{"compound": "elemental antimony (Sb)", "space_group": "Im-3m, #229", "method": "rSCAN", "DOS near EF (about ±0.2 eV) [states/eV per atom]": 0.595, "average Fermi velocity [10⁵ m/s]": 14.85, "relative energy E_rel (reference: R-3m structure) [meV per atom]": 360.5}
{"compound": "Pd₂PtCo₃O₆", "space_group": "C2/m, #12", "system": "under 5 GPa", "method": "PW91", "DOS near EF (about ±0.4 eV) [states/eV per atom]": 0.340}
{"compound": "YSc₃Ga₃N₇", "space_group": "I4mm, #107", "method": "MACE-MPA-0 (machine-learned potential)", "remark": "without LO-TO splitting", "top zone-centre optical mode [cm-1]": 725}
{"compound": "niobium disulphide (NbS₂)", "system": "two-dimensional crystal", "method": "r2SCAN meta-GGA", "DOS near EF (about ±0.2 eV) [states/eV per atom]": 0.607}
{"compound": "CrTiCN", "space_group": "R3m, #160", "method": "DFT (PBEsol)", "remark": "not the ground state", "formation energy [eV atom⁻¹]": -0.84}
{"compound": "BaSnO₂", "space_group": "P4mm, #99", "method": "r2SCAN meta-GGA", "average volume per atom [Å³/atom]": 18.6}
{"compound": "ordered Sc₀.₅Al₀.₅N", "space_group": "R-3m, #166", "system": "uniaxial strain ε = +3% along [11-20]", "method": "DFT (PBEsol)", "average volume per atom [Å³/atom]": 9.9}
{"compound": "rock-salt TiN", "space_group": "Fm-3m", "system": "+2% biaxial strain in the (001) plane", "method": "RPBE", "DOS near EF (about ±0.2 eV) [states/eV per atom]": 0.460, "average Fermi velocity [10⁵ m/s]": 6.594, "energy relative to the unstrained structure [meV per atom]": 13.99, "average in-plane stress (σxx + σyy)/2 (tensile > 0) [GPa]": 10.55}
{"compound": "ordered MoSe₀.₅Te₁.₅", "space_group": "P-6m2, #187", "system": "ordered, space group P3m1, 15% unlike pairs", "method": "PET-MAD-S 1.6 (machine-learned potential)", "remark": "doubtful: it includes the strain energy of another functional's geometry", "formation energy [eV atom⁻¹]": -0.39}
{"compound": "AlB3N4", "space_group": "C2/m", "method": "PET-OMAD-S (machine-learned potential)", "remark": "doubtful: it includes the strain energy of another functional's geometry", "formation energy [eV atom⁻¹]": -0.97}
{"compound": "ScBCO", "system": "two-dimensional crystal, fixed InBCO cell", "method": "DFT (PBEsol)", "remark": "doubtful", "ionization energy [eV]": 4.70}
{"compound": "Ba2OI2", "space_group": "Ibam", "method": "HSE06@PBE", "computed minimum direct energy gap [eV]": 4.482}
{"compound": "TiPdAgIn", "space_group": "F-43m, #216", "method": "PET-MAD-S 1.6 (machine-learned potential)", "elastic modulus C11 [GPa]": 116.4, "elastic modulus C12 [GPa]": 117.2, "elastic modulus C44 [GPa]": 78.09}
{"compound": "LiPdAl₂", "space_group": "Fm-3m, #225", "method": "DFT (PBE)", "DOS near EF (about ±0.2 eV) [states/eV per atom]": 0.226, "average Fermi velocity [10⁵ m/s]": 10.71}
{"compound": "Ga₂AlAs₃", "space_group": "Cm, #8", "system": "uniaxial strain ε = -1.5% along [100]", "method": "HSE06@PBE", "computed electronic band gap [eV]": 1.14}
{"compound": "caesium peroxide (CsO)", "space_group": "Immm, #71", "method": "vdW-DF-C09", "average volume per atom [Å³/atom]": 24.1, "measured": "volume 26.11 Å³/atom (diffraction)"}